First-principles data

[LDA+U] Ba₂MnB₂O₆ [C2/m], spins alternating (001) planes: magnetic moment = 0.00 μB/atom
[MN15-L] CsCl-type cobalt monosilicide, spins ferromagnetic: magnetic moment = 0.40 μB/atom
[PBEsol+SOC] TiMnInC [P6₃mc]: magnetic moment = 0.60 μB/atom
[hybrid DFT (HSE06)] NaNiTl₂F₆ [I4/mmm]: magnetic moment = 0.10 μB/atom
[DFT-PBEsol] Gd₂MnIr₄As₃ [P4̄m2]: magnetic moment = 1.59 μB/atom
[DFT (LDA)] Co₆N [P3̄1m]: magnetic moment = 1.04 μB/atom
[r2SCAN+rVV10] CuSnZn2O4 [Pmm2]: magnetic moment = 0.13 μB/atom
[DFT-PBEsol] Ti₂TaMoCo₁₂ [Fmm2]: magnetic moment = 0.47 μB/atom
[TM] Li₃PuO₄ [I4/mmm]: magnetic moment = 0.38 μB/atom
[DFT (r2SCAN)] Cr₅Fe [Cmmm] (remark: doubtful: two programs disagree under PBEsol): magnetic moment = 0.34 μB/atom
[DFT-PBEsol] GdRu2Si2 [I4/mmm]: magnetic moment = 1.42 μB/atom [experimental value: saturation moment per atom = 1.4 μB (ThCr2Si2-type tetragonal, forced ferromagnetic, single crystal, 5 K, magnetization)]
[hybrid DFT (HSE06)] Ba3Cr2O8 [R-3m], +2.25% biaxial strain in the (10-10) plane, other dimensions held: magnetic moment = 0.15 μB/atom